tetragonal Al1 Co2 Ga1 (P4/mmm), ε_[110] = +3%, uniaxial by DFT (PBEsol) => average lateral strain -0.696 %
monoclinic Pt1 Sn1 Te4 (P2/m) by rev-vdW-DF2 => average nearest-neighbor distance at the 6-coordinate Sn site 3.009 Å
Fe2Au3Ni3 (Pmmm) by DFT (PBEsol) => theoretical energy gap 0.00 eV
wurtzite zinc telluride (P6_3mc) by GW (G0W0 from PBE) => theoretical energy gap 2.28 eV; vs measured: ZnTe (P63mc): band gap = 2.3 eV (nanostructure, micro-photoluminescence of single nanowires at room temperature)
MgCdTe2 (R3m), +1.5% biaxial strain in the (0001) plane, other dimensions held by DFT (PBEsol) => mean nearest-neighbour (NN) spacing 2.819 Å, min. Te–1NN distance 2.811 Å, maximum first-shell bond length around tellurium 2.842 Å
monoclinic Hf1 Mg1 O7 Si2 (C2), under biaxial strain of -2.4% in the (010) plane by DFT (PBE) (remark: doubtful) => directionally averaged hole effective mass (harmonic mean) 2.721 m_e
Sn (Ia-3), +2% uniaxial strain along [001] by PET-MAD-S 1.6 (machine-learned potential) => strain energy 2.231 meV atom⁻¹, uniaxial stress σ (positive in tension) 1.106 GPa
Fe2PBi (P-6m2), at 2.5 GPa by DFT (PBE) (remark: doubtful) => net spin moment 0.49 μ_B/atom